Simulation summary

Crystal & Symmetry & Case & Method & Remark & Result & experiment \\
\hline
ruthenium niobium oxide RuNbO$_{4}$ & Cmmm, #65 & - & GGA-PBE & - & density of states within about 0.2 eV of the Fermi energy 0.567 states/eV per atom; spin polarization near the Fermi level -44.87 %; Voigt–Reuss–Hill shear modulus 78.76 GPa; E$_{VRH}$ 211.9 GPa; maximum site-projected spin moment 0.623 μ_B; Poisson's ratio (Voigt–Reuss–Hill average) 0.345 & - \\
Mo1 Nb1 S2 Se2 & P3m1, #156 & - & GFN1-xTB (tight binding) & - & cell volume per atom 17.9 Å³ per atom & - \\
magnesium zinc oxide Mg$_{4}$ZnO$_{5}$ & R-3m, #166 & - & GGA-PBE & - & formation energy per atom -2.40 eV atom⁻¹ & - \\
Hg4ZnSe5 & I-4m2 & - & PET-MAD-S 1.6 (machine-learned potential) & - & cell volume per atom 28.2 Å³ per atom & - \\
Al-V-Re compound AlVRe$_{2}$ & F-43m, #216 & - & GGA-PBE & - & D(E$_{F}$) 0.926 states/eV per atom; average band velocity magnitude at E$_{F}$ 3.767 10⁵ m/s & - \\
wurtzite magnesium oxide & P6$_{3}$mc, #186 & - & rigid-ion Morse (force field) & - & Voigt–Reuss–Hill shear modulus 28.03 GPa; E$_{VRH}$ 77.79 GPa; energy difference ΔE vs. the rock salt (B1) structure 135.4 meV/atom & MgO (Fm-3m): Young's modulus = 332 GPa (298 K, Irtran 5); MgO (rock salt, Fm-3m): shear modulus = 130.3 GPa (single crystal, 300 K, Brillouin light scattering with XRD) \\
Ag-Cu-Cd compound AgCuCd$_{2}$ & P4/mmm, #123 & - & GGA-PBE & - & density of states within about 0.2 eV of the Fermi energy 0.277 states/eV per atom; average band velocity magnitude at E$_{F}$ 11.88 10⁵ m/s & - \\
HfNbO6Sr2 & P4/mmm & uniaxial strain ∥ [001]: +0.75% & GGA-PBE & - & density of states within about 0.2 eV of the Fermi energy 0.278 states/eV per atom; total energy per atom referenced to zero strain 0.653 meV/atom; longitudinal stress in uniaxial tension (+) or compression (−) 2.234 GPa & - \\
Mn-Fe-Pd compound Mn$_{2}$FePd & P4/mmm, #123 & lattice fixed to that of Mn$_{2}$FeNi & optB88-vdW & - & D(E$_{F}$) 0.924 states/eV per atom; average band velocity magnitude at E$_{F}$ 2.709 10⁵ m/s; spin polarization near the Fermi level 26.74 %; maximum site-projected spin moment 2.999 μ_B & - \\
Al6 As1 P5 & C222, #21 & - & SCAN & doubtful: it includes the strain energy of another functional's geometry & formation energy per atom -0.73 eV atom⁻¹ & - \\
SnMoTe4 & P-6m2 & - & LDA & - & cell volume per atom 27.2 Å³ per atom & - \\
yttrium iron boride YFe$_{2}$B$_{2}$ & I4/mmm, #139 & -1.5% isotropic strain within the (100) plane & LDA & - & net spin moment 0.26 μB/atom & - \\
Ag-Cu-Sn compound Ag$_{2}$CuSn & P2$_{1}$/m, #11 & +3% isotropic strain within the (001) plane & revPBE & - & computed bandgap 0.00 eV & - \\
Al4 As1 P1 S3 & P-6m2, #187 & - & r²SCAN & - & formation energy per atom -0.56 eV atom⁻¹ & - \\
SrCoSeO2 & P4/mmm & on the lattice of SrCoSO2 & GGA-PBEsol & - & net spin moment 0.00 μB/atom & - \\
B2 ScAl & - & +2.4% isotropic strain within the (001) plane & GGA-PBEsol & - & mass density 3.151 g/cm³; average distance from each atom to its closest neighbor 2.911 Å; distance from aluminum to the closest atom in its first coordination shell 2.911 Å; longest Al–neighbour distance in the first coordination sphere 2.911 Å; ε$_{zz}$ (z normal to the (001) plane) -3.132 % & - \\
germanium disulfide & Ibam, #72 & lattice fixed to that of SiS$_{2}$ & r2SCAN+D3(BJ) & without LO-TO splitting & ω$_{max}$(Γ) 474 1/cm & - \\
Ga3 P2 Sb1 & P3m1, #156 & - & MACE-MPA-0 (machine-learned potential) & - & bulk modulus B 65 GPa & - \\
cesium copper iodide CsCu$_{2}$I$_{3}$ & Cmcm, #63 & +2.25% isotropic strain within the (010) plane & HSE06 & - & computed direct gap E$_{g}$,dir 3.441 eV & - \\
In5AlP2As4 & Pm & - & r²SCAN & - & computed bandgap 0.43 eV & - \\
CaAl2HfO6 & R32 & at 9 GPa & GLLB-SC & - & computed bandgap 6.77 eV & - \\
Cd-Bi compound CdBi$_{2}$ & P6/mmm, #191 & - & PET-OMAD-S (machine-learned potential) & - & wavenumber of the lowest-lying optical phonon at the Brillouin zone centre (negative if imaginary) 22.55 1/cm & - \\
iron silver selenide Fe$_{3}$Ag$_{3}$Se$_{4}$ & Cm, #8 & - & PET-OMat-S (machine-learned potential) & - & Voigt–Reuss–Hill shear modulus 16.56 GPa; E$_{VRH}$ 44.68 GPa & - \\
Lu-Pd compound LuPd$_{2}$ & I4/mmm, #139 & - & PET-OMat-S (machine-learned potential) & - & Voigt–Reuss–Hill shear modulus 24.71 GPa; E$_{VRH}$ 68.96 GPa; elastic stiffness coefficient c$_{11}$ 118.4 GPa; elastic stiffness coefficient c$_{12}$ 107.2 GPa; elastic stiffness coefficient c$_{13}$ 93.86 GPa; elastic stiffness coefficient c$_{33}$ 168.0 GPa & - \\